Simulation summary

Cu3AsTe4 (space group #31), Al_As defect, 1 out of 4
functional: r2SCAN
average DOS within approximately ±0.4 eV of the Fermi level: 0.395 states/eV per atom

BaSbAs(11-20) slab (space group #156), slab thickness = 9.6 Å
functional: HSE06
WF: 3.51 eV

barium strontium iridium oxide Ba2SrIrO6 (space group #12)
functional: MS0
maximum site-projected spin moment: 1.599 μ_B

magnesium lanthanum nickel antimonide MgLa2Ni3Sb4 (space group #115), Ni_Sb⁰ defect (site 3 of 3), 30-atom supercell, elemental reference states
functional: r2SCAN+rVV10
remark: doubtful: it includes the strain energy of another functional's geometry
formation energy E_f: 2.42 eV

yttrium scandium copper oxide YScCu2O4 (space group #164)
functional: r2SCAN+rVV10
E_form: -2.59 eV/atom

Co5Pd intermetallic (space group #164)
functional: PET-OMat-S (machine-learned potential)
E_form: 0.07 eV/atom

strontium magnesium indium germanide Sr2Mg4InGe3 (space group #115), Ge_Mg⁰ defect (site 2 of 3), calculated in a cell of 30 atoms
functional: PBEsol
average DOS within approximately ±0.4 eV of the Fermi level: 0.260 states/eV per atom

Al4GaP2As3(100) slab (space group #44), slab thickness = 7.9 Å
functional: HSE06
mean nearest-neighbour distance: 2.376 Å
slab thickness between the outermost nuclei: 6.672 Å
shortest interatomic distance: 2.330 Å

Cr2W2CN3 (space group #187)
functional: PBEsol
average DOS within approximately ±0.4 eV of the Fermi level: 0.545 states/eV per atom

MnFe3PtNi3 intermetallic (space group #44)
functional: r2SCAN
total magnetic moment per atom: 1.90 μ_B/atom

triclinic CaSi2O5
functional: r2SCAN+D3(BJ)
E_form: -3.17 eV/atom
expt.: formation enthalpy = -2483 kJ/mol, or -3.217 eV per atom (by high-temperature oxide melt calorimetry)

Ti2Ta5 intermetallic (space group #139), (100)-oriented surface, slab thickness = 8.2 Å
functional: BEEF-vdW
remark: doubtful: it includes the strain energy of another functional's geometry
surface energy σ: 2.32 J m⁻²

iridium bismuth phosphide IrBiP (space group #14), (001)-oriented surface, slab thickness = 8.8 Å
functional: HSE06
WF: 4.63 eV

barium silicide BaSi2 (space group #62), Be_Si defect (site 3 of 3), 1 out of 16
functional: HSE06
remark: doubtful: it includes the strain energy of another functional's geometry
substitution energy: 2.15 eV

Zr2AgAl intermetallic (space group #139), (100)-oriented surface, slab thickness = 8.6 Å
functional: r2SCAN
WF: 3.82 eV

francium cobalt fluoride FrCoF3 (space group #194), v_Co⁰ defect, calculated in a cell of 30 atoms
functional: r2SCAN
average outward displacement of the defect's nearest neighbors: 0.352 Å
maximum host-atom displacement: 0.410 Å

ZrGaAl2 (space group I4/mmm), neutral Ga-on-Al antisite, 36-atom cell, from the pure elements
functional: PBEsol+SOC
formation energy E_f: -0.08 eV

Ti5Ga2Sn intermetallic (space group #69), In_Sn defect, 1 out of 4
functional: r2SCAN
length of lattice vector a: 9.730 Å
unit-cell edge length b: 9.746 Å
cell parameter along the c axis: 11.60 Å
average bond length at the dopant site (10 nearest neighbors): 2.856 Å
lattice volume change on a per-atom basis: 0.090 %

PtPd2Au intermetallic (space group #12), (11-20)-oriented surface, slab thickness = 5.6 Å
functional: HSE06
WF: 5.35 eV

InGa5Te4S2 (space group Cm), sheet, 1 layer
functional: rVV10
cleavage energy E_cl: 0.32 J m⁻²

In4Te2SeS (space group #160), P_Te defect (site 2 of 2), 1 out of 8
functional: HSE06+D3(BJ)
computed largest energy gap near the Fermi level: 0.599 eV
computed HOMO-LUMO gap: 0.000 eV

barium thorium copper sulfide Ba2ThCu2S5 (space group #12), Mn_Cu defect, 1 out of 6
functional: r2SCAN
length of lattice vector a: 13.77 Å
unit-cell edge length b: 4.106 Å
cell parameter along the c axis: 9.466 Å
average bond length at the dopant site (4 nearest neighbors): 2.402 Å
lattice volume change on a per-atom basis: 0.279 %

trirutile-type Li2GeF6(100) slab, slab thickness = 9.2 Å
functional: HSE06
IP: 9.51 eV

Ir2AuSi2 (space group I4/mmm)
functional: HSE06
average DOS within approximately ±0.4 eV of the Fermi level: 0.149 states/eV per atom

cubic Hf3N4 (space group #220), Y_Hf defect, 1 out of 12
functional: r2SCAN
remark: doubtful
substitution energy: 1.69 eV

scandium nickel aluminum nitride ScNiAlN (space group #129), (100)-oriented surface, slab thickness = 9.9 Å
functional: r2SCAN
surface energy σ: 1.67 J m⁻²

scandium titanium antimonide Sc4TiSb5, (001)-cut slab, parent-cubic {100} orientation, thickness of about 14 Å, with replacement of the outermost scandium by lanthanum
functional: LDA
average DOS within approximately ±0.2 eV of the Fermi level: 0.459 states/eV per atom

tantalum telluride TaTe4 (space group #124), Nb_Ta defect, 1 out of 8
functional: r2SCAN+D3(BJ)
computed HOMO-LUMO gap: 0.000 eV

LaRuIn intermetallic (space group #157), La_Ru⁰ defect (next to 3 In and 6 La), 27-atom supercell, elemental reference states
functional: HSE06
remark: doubtful: it includes the strain energy of another functional's geometry
formation energy E_f: 0.89 eV

NbV4Fe5 intermetallic (space group #123), Ru_Fe defect (14-fold site), 1 out of 20
functional: TM
remark: doubtful: it includes the strain energy of another functional's geometry
substitution energy: -0.57 eV

SrMg2Pt intermetallic (space group #63)
functional: vdW-DF-C09
average DOS within approximately ±0.2 eV of the Fermi level: 0.534 states/eV per atom

tantalum niobium germanide Ta4NbGe3 (space group #140)
functional: HISS
computed VBM–CBM gap: 0.00 eV